1. Li3Bi [P63/mmc, #194], uniaxially strained by -0.8% along [0001]: PET-OMat-S (machine-learned potential) volume 21 Å³/atom
2. InLiO [P4/mmm, #123]: AM05 volume 13 Å³/atom
3. SnPbSeTe [P21/m], -1.2% biaxial strain in the (100) plane: PBEsol volume 29 Å³/atom
4. L10 FePd [P4/mmm], spins ferromagnetic: PBEsol volume 13 Å³/atom
5. sphalerite (ZnS): AM05 volume 19 Å³/atom [experimental value: volume = 19.09 Å³/atom (diffraction)]
6. Sb2GaP2As [P3m1, #156]: PBE volume 31 Å³/atom
7. Si2CSn [Pmm2, #25], under 5 GPa pressure: PBEsol volume 16 Å³/atom
8. NaGdVO4 [Pbcm, #57]: PBE+U volume 13 Å³/atom
9. InGa2As2Sb [Imm2], -1% biaxial strain in the (001) plane: r2SCAN volume 26 Å³/atom
10. PtS [P42/mmc, #131], -3% (100) biaxial strain: rev-vdW-DF2 volume 18 Å³/atom [experimental value: unstrained PtS (P42/mmc): volume = 18.36 Å³/atom (diffraction)]
11. Na3FeO4 [Pmn21, #31], +0.8% (001) biaxial strain: LDA volume 12 Å³/atom
12. YLuSi2O7 [C2/m], -1.5% biaxial strain in the (100) plane: r2SCAN volume 13 Å³/atom
13. KNbO3 [P4mm, #99], -2.4% (001) biaxial strain: r2SCAN (remark: doubtful: it relaxed to a cell whose proportions differ from the given one's by over 8%) volume 13 Å³/atom [experimental value: unstrained KNbO3 (P4mm): volume = 12.98 Å³/atom (diffraction)]
14. Rb2PbO3 [Cmcm, #63], uniaxially strained by -0.8% along [100]: SevenNet-0 (machine-learned potential) volume 21 Å³/atom [experimental value: unstrained Rb2PbO3 (Cmc21): volume = 20.34 Å³/atom (diffraction)]
15. ZnSiN2 [R3m, #160]: LDA volume 10 Å³/atom
16. BeZnSeTe [P3m1, #156], -1.5% (0001) biaxial strain: optB88-vdW volume 23 Å³/atom